First-principles data

formula, space group, case, theory, remark, result, lab value
rhombohedral LuLaO2, R-3m, "neutral V_O center, supercell size: 28 atoms, reference: pure elements", PBEsol, -, E_form 6.36 eV, -
orthorhombic lead dioxide (PbO2), Pnma, "(001)-oriented surface, 8.5 Å slab", HSE06, doubtful: it includes the strain energy of another functional's geometry, E_surf 0.85 J m-2, -
stannite copper cadmium tin sulfide, I-42m, "Si_S center, 1 out of 16", PBEsol, doubtful: it includes the strain energy of another functional's geometry, substitution energy E_sub 2.60 eV, -
monoclinic barium titanate (BaTiO3), C2/m, -, SevenNet-0 (machine-learned potential), -, mean atomic volume 17.0 A^3/atom, BaTiO3 (R3m): volume = 12.83 Å³/atom (diffraction)
(001)-oriented monoclinic Mg3WO6 surface, P21/c, 11.3 Å slab, HSE06, -, ionization energy 6.81 eV, -
(11-20)-oriented rhombohedral Zr3N2 surface, R3m, 4.8 Å slab, PET-OMat-S (machine-learned potential), -, E_surf 1.89 J m-2, -
(110)-oriented tetragonal TiPt surface, P4/mmm, 5.9 Å slab, HSE06, -, computed energy band gap 0.00 eV, -
La4RuAu, C2/c, "(001) surface, 12.2 Å film", PBEsol, -, DOS near EF (about ±0.2 eV) 1.135 states/eV per atom, -
(11-20)-oriented trigonal SrBeSbH surface, P3m1, 4.2 Å slab, MS-PBEl, -, EA 2.59 eV, -
monoclinic Hf2SnS5Se, Cm, -, rev-vdW-DF2, -, harmonic mean of the directional hole effective masses 0.574 m_0; alloy formation enthalpy from the Cm parent compounds Hf3S5Se and Sn3S5Se 20.53 meV/atom, -
monoclinic HfTa2Nb2C5, C2/m, "neutral C_i center, cell size N_atoms = 30", PBEsol, -, DOS near EF (about ±0.4 eV) 0.302 states/eV per atom, -
(110)-oriented orthorhombic ZrSnTe4 surface, Imma, 8.4 Å slab, r2SCAN, -, ⟨dNN⟩ 2.808 Å; film thickness (nucleus to nucleus) 6.909 Å; shortest interatomic distance d_min 2.754 Å, -
monoclinic MgHfTi2O7, C2, "Se_O center (site 1 of 4), 1 out of 21", HSE12, -, computed largest Eg near the Fermi energy 4.328 eV; computed HOMO-LUMO energy gap ΔEHL 4.328 eV, -
CsRbTl2I4, P2/m, "neutral Cs-on-Rb antisite, 32-atom cell, from the pure elements", MACE-MPA-0 (machine-learned potential), -, E_form -0.10 eV, -
Hf2CrIn, P4/mmm, "(110) surface, 9.2 Å film", HSE06, "doubtful: the cells may be in different spin or electronic states, so their differences needn't come from the stated change", workfunction 4.55 eV, -
RbAg3Se2, P-3m1, -, PBEsol, -, ΔHf -0.37 eV atom⁻¹, -